{"compound": "La2Ni4InSi3", "space_group": "P-4m2", "system": "-4.5% uniaxial strain along [100], other dimensions held", "method": "CHGNet 0.3.0 (machine-learned potential)", "energy relative to the unstrained structure [meV/atom]": 13.91, "stress along the uniaxial loading direction (positive for tension) [GPa]": -6.173}
{"compound": "AuPtSn6", "space_group": "R-3, No. 148", "method": "DFT (r2SCAN)", "remark": "without LO-TO splitting", "maximum zone-center phonon frequency (no LO-TO splitting) [1/cm]": 169}
{"compound": "EuSe4Ta", "space_group": "C2/c, No. 15", "method": "DFT (PBEsol)", "mass density [g/cc]": 7.273, "⟨d_NN⟩ [angstrom]": 2.593, "lattice constant a [angstrom]": 7.953, "lattice parameter b [angstrom]": 14.16, "c-axis length [angstrom]": 6.231, "interaxial angle β in the conventional cell [degrees]": 122.4}
{"compound": "Mg4PdRh", "space_group": "Cmmm, No. 65", "method": "DFT (r2SCAN)", "E_form [eV atom⁻¹]": -0.5}
{"compound": "Mo3S6Se2W", "space_group": "Imm2, No. 44", "system": "under an applied pressure of 1 GPa", "method": "r2SCAN+D3(BJ)", "lattice constant a [angstrom]": 3.195, "lattice parameter b [angstrom]": 24.71, "c-axis length [angstrom]": 5.527, "mass density [g/cc]": 6.256, "⟨d_NN⟩ [angstrom]": 2.417, "smallest first-neighbour distance of selenium [angstrom]": 2.514}
{"compound": "Pt8Li", "space_group": "I4/mmm", "system": "on the lattice of Pt8Cu", "method": "DFT (PBEsol)", "bulk modulus B_0 [GPa]": 246}
{"compound": "O3RuSr", "space_group": "Imma, No. 74", "system": "(010) plane strained biaxially by -1%", "method": "DFT (PBEsol)", "average volume per atom [Å3/atom]": 12, "observed": "unstrained O3RuSr (Pnma): volume 12.08 Å³/atom (diffraction)"}
{"compound": "PbSe8Sn5", "space_group": "C2/m, No. 12", "method": "DFT (r2SCAN)", "remark": "doubtful: it includes the strain energy of another functional's geometry", "E_form [eV atom⁻¹]": -0.4}